Simulation summary

Al6Se5S, two-dimensional structure, biaxial strain ε_∥ = +0.5% | LAK | calculated lowest direct bandgap: 2.726 eV
hafnium titanium ruthenium oxide (HfTiRu2O8) in P2/m, monoclinic | r2SCAN | cell parameter a: 4.623 angstrom | lattice constant b: 3.102 angstrom | unit-cell parameter c: 9.249 angstrom | density ρ: 6.967 g/cm^3 | mean nearest-neighbour distance: 1.985 angstrom | cell angle beta (conventional cell): 90.03 °
strontium calcium oxide (SrCaO2) in R-3m, rhombohedral, 4 GPa | PBE | cell parameter a: 3.497 angstrom | unit-cell parameter c: 17.18 angstrom | density ρ: 4.372 g/cm^3 | mean nearest-neighbour distance: 2.452 angstrom
CsNaPb2Cl6 in P4/mmm | PET-OMat-S+D3(BJ) (machine-learned potential) | second-order elastic constant C44: 5.67 GPa | Hill-averaged Poisson ratio: 0.286 | polycrystalline P-wave velocity: 3.098 km/s | polycrystalline transverse sound velocity: 1.696 km/s | elastic Debye temperature θ_D: 169.0 K
Ni-Pt compound NiPt in R-3m, rhombohedral | LDA | magnetization M: 0.5 μ_B/atom; vs experimental value: Ni0.5Pt0.5 (alloy, Fm-3m): saturation moment per atom = 0.22 μB (average moment per atom)
MgCdSSe in P3m1, trigonal | PET-OMAD-S (machine-learned potential) | cell volume per atom: 25 Å³ per atom
Si5GeN8 in Pm, monoclinic, +1.2% uniaxial strain parallel to [010] | mBJ | calculated lowest direct bandgap: 5.479 eV
Co8Ge5Si3 in R3, rhombohedral, 9 GPa | PBE | cell parameter a: 6.339 angstrom | unit-cell parameter c: 15.63 angstrom | density ρ: 8.417 g/cm^3 | mean nearest-neighbour distance: 2.322 angstrom | min. Co–1NN distance: 2.300 angstrom | largest Co–ligand distance in the first coordination shell: 2.848 angstrom
hafnium zirconium titanium oxide (Hf2ZrTi2O10) in R3m, rhombohedral | vdW-DF (remark: doubtful) | conduction-band effective mass: 4.03 m₀
niobium titanium nitride (NbTi4N5) in R-3m, rhombohedral | PET-OMAD-S (machine-learned potential) | second-order elastic constant C44: 196.6 GPa | Hill-averaged Poisson ratio: 0.265 | polycrystalline P-wave velocity: 8.881 km/s | polycrystalline transverse sound velocity: 5.021 km/s | elastic Debye temperature θ_D: 784.2 K
potassium lanthanum titanium oxide (KLaTi2O6) in I-42m, tetragonal | HSE06 | calculated lowest direct bandgap: 3.478 eV
cesium strontium manganese fluoride (Cs2SrMn2F8) in R-3m, rhombohedral | PBE+U | maximum local spin moment: 4.620 Bohr magnetons
1T-PtSe2, 2 GPa | PBE+D3(BJ) (remark: without LO-TO splitting) | ω_max(Γ): 219 cm^-1
CdZnS2 in P63mc, +1% biaxial strain in the (10-10) plane | PBEsol | conduction-band effective mass: 0.14 m₀
Sc5AlN6 in C2/m | SevenNet-0+D3(BJ) (machine-learned potential) | cell volume per atom: 11 Å³ per atom
zinc-blende ZnS in F-43m | r2SCAN | ΔE_f: -1.0 eV per atom; vs experimental value: formation enthalpy = -206.1 kJ/mol